DFT results

We ran PBE on TiVGe2Si2 (#3) (superlattice period 2 + 2) and found that its electronic DOS in a window of about ±0.4 eV centered on the Fermi energy is 0.424 states/eV per atom. We ran PET-OMat-S (machine-learned potential) on Co4AgAuZn2 (#10) (superlattice period 1 + 1) and found that its Hill-averaged shear modulus GH is 43.38 GPa and its Young's modulus (Voigt–Reuss–Hill average) is 117.7 GPa. We ran LDA on a two-dimensional (2D) nanosheet of SnS2 (stannic sulfide) (180°-twisted bilayer with S directly above non-interfacial S) and found that its E_vac − E_VBM is 6.83 eV. When a two-dimensional (2D) nanosheet of GaSe (gallium monoselenide) (bilayer, 0° twist, Se atop Ga) is calculated with rev-vdW-DF2, the CBM depth below vacuum is 4.34 eV. We ran LDA on HfTiCN (#156) (superlattice period 3 + 3) and found that its electronic DOS in a window of about ±0.4 eV centered on the Fermi energy is 0.289 states/eV per atom. When HfZrN (#113) (superlattice period 2 + 2) is calculated with PBEsol, the mean atomic volume is 15.4 Å³/atom. Measurements on CsCdBr3 (Pm-3m) find a = 5.33 Å (diffraction). Measurements on CsCdBr3 (hexagonal, P63/mmc) find a density of 4.77 g/cm³. When cubic perovskite cesium cadmium tribromide is calculated with r2SCAN, the ρ is 4.724 g cm⁻³, the average nearest-neighbor distance is 3.002 Å, the unit cell dimension a is 5.545 Å and the mean interatomic distance between cadmium and its 6 nearest neighbouring atoms is 2.773 Å. When Heusler Co2MnTi (Fm-3m) is calculated with PW91, the electronic DOS in a window of about ±0.4 eV centered on the Fermi energy is 0.567 states/eV per atom, the degree of spin polarisation around EF is 49.90 % and the highest spin moment of any atom is 3.010 μB. In experiments on Ca (Fm-3m), the volume is 43.93 Å³/atom (298 K, diffraction). When fcc Ca (Fm-3m) is calculated with PBEsol, the mean atomic volume is 40.6 Å³/atom. We ran LDA (VWN) on MnSTe (#10) and found that its net spin moment is 0.88 μB/atom. When CaMgAsI (#25) is calculated with HSE06@PBE, the calculated E_gap is 1.79 eV. Experimentally, CoPt (P4/mmm) has a volume of 13.34 Å³/atom (diffraction). When CoPt (#129) (superlattice period 4 + 4) is calculated with EAM (force field) (remark: doubtful: it relaxed to a cell whose proportions differ from the given one's by over 8%), the mean atomic volume is 12.9 Å³/atom. When GaAlBiSb (P3m1) (1 + 1 superlattice) is calculated with WC, the calculated E_gap is 0.00 eV. We ran MACE-MPA-0 (machine-learned potential) on Pb2Si2CGe3 (#25) and found that its bulk modulus is 44 GPa. When Bi2FeRuO6 (#146) (superlattice period 2 + 2) is calculated with PBEsol (remark: doubtful), the calculated E_gap is 0.00 eV. We ran PBEsol on SnGeSeS (#8) (superlattice period 2 + 2) and found that its mean atomic volume is 23.5 Å³/atom. Experiment gives HfN (Fm-3m) a band gap of 0 eV (a metal, no gap). When B1 hafnium(III) nitride is calculated with revTPSS, the calculated E_gap is 0.00 eV. We ran PET-OMAD-S (machine-learned potential) on In3AlPNSb2 (Pmm2) (2 + 2 superlattice) and found that its mean atomic volume is 24.9 Å³/atom. When In2PSb (#160) is calculated with r2SCAN, the ρ is 5.234 g cm⁻³, the average nearest-neighbor distance is 2.632 Å, the unit cell dimension a is 4.403 Å, the lattice parameter c is 21.68 Å and the mean interatomic distance between phosphorus and its 4 nearest neighbouring atoms is 2.627 Å. We ran PBEsol on PdNiTe2Se2 (#3) (superlattice period 2 + 2) and found that its ρ is 7.707 g cm⁻³, its average nearest-neighbor distance is 2.480 Å, its unit cell dimension a is 4.974 Å, its length of lattice vector b is 7.526 Å, its lattice parameter c is 6.659 Å and its conventional-cell β is 91.48 degrees. Measurements on GaInP2 (alloy, F-43m) find a band gap of 1.9 eV (295 K). We ran HSE06@PBE on CuAu-ordered GaInP2 (P-4m2) and found that its calculated E_gap is 1.48 eV. We ran MACE-MPA-0 (machine-learned potential) on Al2AsBi (#115) and found that its mean atomic volume is 27.8 Å³/atom. We ran rVV10 on Sn2SSe (Pmn21) and found that its formation energy per atom is -0.54 eV/atom. We ran HSE06@PBE on Li4TeSeO6 (#1) (superlattice period 2 + 2) and found that its calculated E_gap is 4.42 eV.